Computed values

compound  symmetry  case  theory  V/N [Å³ per atom]  experiment
VW3S2Se6  #6  -  GFN1-xTB (tight binding)  17.5  -
TaReS2Se2  #156  -  PBE+D3(BJ)  19.1  -
NbP  P63/mmc  started as wurtzite  AM05  18.8  -
SnSi5C4Ge2  #156  -  PET-MAD-S 1.6 (machine-learned potential)  14.4  -
B20 CoSi  P213  -  PBEsol  10.6  -
SrSc2PbO6  #155  -  MACE-MPA-0 (machine-learned potential)  13.6  -
In2TeS  Fmmm  -1% biaxial strain in the (100) plane  PBE  30.4  -
CoInNi  P3m1  -  PBEsol  14.0  -
Pt2GeSi  #51  -  PBE  15.6  -
monoclinic lithium metaborate  -  at 4 GPa  PET-OMAD-S (machine-learned potential)  8.4  LiBO2 (P21/c) at ambient pressure: volume = 9.26 Å³/atom (diffraction)
Ti4MoC5  #166  -  GFN1-xTB (tight binding)  9.9  -
VNbO4  #65  at 4 GPa  CHGNet 0.3.0 (machine-learned potential)  11.3  -
BaCaSn2O6  #123  -  BLYP  14.9  -
WTiSi2  #44  +0.5% uniaxial strain along [001]  PET-OMat-S (machine-learned potential)  14.8  -
NaInTe2  #140  -  r2SCAN  31.8  volume = 31.53 Å³/atom (diffraction)
PtPdTe2Se2  P3m1  +1% uniaxial strain along [11-20]  PBEsol  21.7  -
Ba3SrZr2O8  #38  +3% uniaxial strain along [001]  PBE  17.5  -
HgZnS2  #156  -  SevenNet-0 (machine-learned potential)  23.5  -
Mg5ZnO6  #12  -1.2% biaxial strain in the (001) plane  rigid-ion Morse (force field)  9.3  -
Y3BiMn4O14  R-3m  -  PBE+U  11.7  -
WMoS2Se2  #6  +4.5% uniaxial strain along [100]  SevenNet-l3i5+D3(BJ) (machine-learned potential)  18.6  -
In3Ga2Al3P8  #8  -1.5% biaxial strain in the (001) plane  PBEsol  21.6  -
InMo  #221  -  vdW-DF-cx  17.6  -
TiTa2NbN4  R3m  -  PET-MAD-S 1.6 (machine-learned potential)  10.5  -